r2SCAN+D3(BJ) predicts that Zr2Se3Te in Cm (biaxial ε∥ = -0.5%, (100) plane) has a volume per atom of 26.9 Å³ per atom.
PBE predicts that SnGeSiN4 in Pm (biaxial ε∥ = +1%, (001) plane) has a unit cell dimension a of 8.288 Å, a unit-cell parameter b of 3.177 Å, a unit-cell edge length c of 8.239 Å, a density of 4.853 g/cm3, an average nearest-neighbour interatomic distance of 1.830 Å and a minimum distance from Sn to its nearest neighbors of 1.999 Å.
r²SCAN gives Al5PAs2Sb2 in Cm (-2.4% strain applied along the [001] axis) an electron effective mass m* of 0.36 m_e.
LDA gives L10 NiCu (remark: without LO-TO splitting) a highest Γ-point phonon frequency of 300 1/cm.
rigid-ion Morse (force field) predicts that MgZn4O5 in R3m (+2% biaxial strain parallel to (10-10), zero out-of-plane strain) has a strain-induced change in total energy of 9.122 meV atom⁻¹ and a half-trace of the in-plane stress tensor (compression negative) of 5.913 GPa.
rSCAN predicts that LuScTa2O8 in P2 has an electron effective mass m* of 1.76 m_e.
PET-OMat-S (machine-learned potential) predicts that cadmium ferrite in I4_1/amd (under +4.5% shear between [110] and [001]) (remark: doubtful) has a strain-induced change in total energy of 5.529 meV atom⁻¹ and a shearing stress of 3.206 GPa.
LDA gives HfSiCSn in P3m1 (remark: doubtful: it includes the strain energy of another functional's geometry) a ΔEf of 0.30 eV per atom.
PET-MAD-S 1.6 (machine-learned potential) gives CdHgSe2 in P-4m2 a G_VRH of 13.74 GPa, a polycrystalline Young's modulus (Hill) of 37.56 GPa, a total-energy difference E − E_Pmn21 of 0.26 meV atom⁻¹, a Poisson's ratio νH in the Hill approximation of 0.366, an isotropic aggregate VP of 3.127 km/s and a polycrystalline shear wave velocity of 1.436 km/s.
PW91 predicts that PbZn2PSb in P4mm (under 4 GPa pressure) has a density of electronic states g(E) within roughly 0.2 eV on either side of the Fermi level of 0.408 states/eV per atom.
GW (G0W0 from LDA) predicts that cubic perovskite CaHfO3 in Pm-3m has a calculated bandgap of 5.49 eV.
r²SCAN gives In5P4As in I-4m2 a reciprocal of the direction-averaged inverse hole effective mass of 0.140 m_e.
PET-OMat-S (machine-learned potential) gives ReFeB8 in C2/m a volume per atom of 7.9 Å³ per atom.
PBEsol predicts that Sr2MgReO6 in Fm-3m (under +3.6% shear between [001] and [110]) has a density of electronic states g(E) within roughly 0.2 eV on either side of the Fermi level of 0.394 states/eV per atom, a degree of spin polarisation around EF of 57.86 % and a largest on-site spin moment of 0.578 μB.
PBEsol predicts that CrVO3 in R3c has a unit cell dimension a of 4.818 Å, a unit-cell edge length c of 13.94 Å, a density of 5.367 g/cm3, an average nearest-neighbour interatomic distance of 1.937 Å, a minimum distance from V to its nearest neighbors of 1.935 Å and a longest V–neighbour distance in the first coordination sphere of 2.006 Å.
rev-vdW-DF2 gives a sheet of HfSnS2Se2 (remark: doubtful) a vacuum work function of 6.35 eV.
PBEsol predicts that PbSi2C3 in P6_3mc (biaxial ε∥ = -1.5%, (11-20) plane) has an out-of-plane strain normal to (11-20) of 0.726 %.
LDA gives CdZn4S5 in I-4m2 (in the unit cell of CdZn4Se5) a reciprocal of the direction-averaged inverse hole effective mass of 0.298 m_e.
PBEsol predicts that ScHfMo2Ga2 in Amm2 (-1.5% strain applied along the [010] axis) has a calculated bandgap of 0.00 eV.
r²SCAN predicts that tantalum monocarbide in P-6m2 (in the unit cell of WC) has a total density of states (TDOS) at EF of 0.648 states/eV per atom and an avg. Fermi velocity vF of 4.550 10⁵ m/s.
rigid-ion Morse (force field) gives Li2MgZrO4 in I-4m2 (-0.8% strain applied along the [001] axis) a volume per atom of 9.8 Å³ per atom.
As measured, Ba2ZrTiO6 (alloy, Pm-3m) has a band gap of 3.3 eV (diffuse reflectance). WC gives Ba2ZrTiO6 in P4mm a calculated bandgap of 2.31 eV.
PBEsol predicts that Cu2InAlSe4 in I-4 (+1.5% strain applied along the [100] axis) has a strain-induced change in total energy of 0.684 meV atom⁻¹ and a uniaxial stress (tension positive) of 0.678 GPa.
As measured, KF (Fm-3m) has a band gap of 10.7 eV (rocksalt). GW (G0W0 from PBE) predicts that KF in Fm-3m has a calculated bandgap of 9.51 eV.